First-principles data

Compound  Symmetry  System  Method  Remark  Result  observed
Ca2NiRhZn  No. 44  -  r²SCAN  -  lattice parameter a 4.120 Å; b 8.702 Å; cell length c 5.424 Å; ρ_calc 5.245 g/cm^3; average distance from each atom to its closest neighbor 2.682 Å; smallest first-neighbour distance of calcium 2.953 Å  -
Al3Rh  No. 63  -  PBEsol  -  atomic volume 14 Å³/atom  -
AuTiZr  No. 107  -  PBEsol  without LO-TO splitting  highest Γ-point phonon frequency 256 1/cm  -
AlIn2Sc3  No. 123  -  PBEsol  without LO-TO splitting  highest Γ-point phonon frequency 282 1/cm  -
GaPPd4Zn  No. 123  -  PBEsol  without LO-TO splitting  highest Γ-point phonon frequency 308 1/cm  -
Cu2Si  No. 166  -  HISS  -  DOS within ~0.2 eV of EF 0.173 states/eV per atom  -
Pd4TaTiZn2  No. 65  -  optPBE-vdW  -  net magnetic moment μ 0.1 Bohr magnetons per atom  -
4H-S2Sn  -  at p = 1.5 GPa  r2SCAN0  -  calculated direct band gap 3.230 eV  S2Sn (CdI2 type (C6), P-3m1) at ambient pressure: smallest direct gap = 2.88 eV (direct transition, optical absorption)
BeTe  P42/mnm  -  r2SCAN+rVV10  -  calculated band gap Eg 2.2 eV  BeTe (F-43m): band gap = 2.8 eV (indirect)
BiIS  No. 12  -  rev-vdW-DF2  -  formation energy -0.6 eV atom⁻¹  BiIS (Pnma): formation enthalpy = -121.7 kJ/mol (powder, 298 K, EMF of concentration cells)
C2CuGaZr4  No. 187  -  SevenNet-0 (machine-learned potential)  -  formation energy -0.6 eV atom⁻¹  -
RaSrSeTe  R3m  -  PET-MAD-S 1.6 (machine-learned potential)  without LO-TO splitting  highest Γ-point phonon frequency 132 1/cm  -
Al3CuPt2  No. 164  -  PET-OMat-S (machine-learned potential)  -  B0 150 GPa  -
FH5Li6  No. 12  -  PBEsol  -  modulus of rigidity (Hill average) 44.54 GPa; Hill Young's modulus EH 98.79 GPa; frequency of the highest optical mode at Γ in the computed cell 1039 1/cm; enthalpy of mixing ΔH_mix from the Fm-3m end members LiF and LiH 12.19 meV atom⁻¹; νH 0.109; aggregate compressional wave velocity VP 9.422 km/s  -
CaTlO6I  P312  -  PBEsol  -  static relative permittivity 12  -
In4N2PSb  No. 115  -  r²SCAN  -  atomic volume 22 Å³/atom  -
CuIn2AsS2  I-4m2  -  LDA  -  atomic volume 23 Å³/atom  -
PtSb2Zr6  No. 189  -  r²SCAN  -  lattice parameter a 7.851 Å; cell length c 3.713 Å; ρ_calc 8.259 g/cm^3; average distance from each atom to its closest neighbor 2.875 Å; mean bond length at the Sb site for 9-fold coordination 3.014 Å  -
Au2CsK2RbSb2  No. 6  -1.5% biaxial strain parallel to (001), zero out-of-plane strain  PBEsol  -  minimum optical phonon frequency ω_min at the Γ point (imaginary modes negative) 28.98 1/cm  -
c-BN  -  [110], [001] shear strain component = +1.5%  SCAN+rVV10  -  energy relative to the unstrained structure 1.913 meV atom⁻¹; shear component of the stress tensor 7.043 GPa  -
Be2BiP3Sn2  No. 5  -  PBEsol+D3(BJ)  doubtful: it includes the strain energy of another functional's geometry  formation energy -0.1 eV atom⁻¹  -
GaInP2  No. 156  -0.75% [1-100] uniaxial strain  r²SCAN  -  mean transverse strain ε_trans 0.185 %  -
wurtzite CdSe  -  biaxial ε∥ = -1.5%, (11-20) plane  DD-RSH-CAM  -  calculated direct band gap 1.728 eV  unstrained CdSe (P63mc): band gap = 1.73 eV (bulk)
Cs3KH4S4  R3m  -  PBEsol  -  CBM effective mass 0.38 m_0  -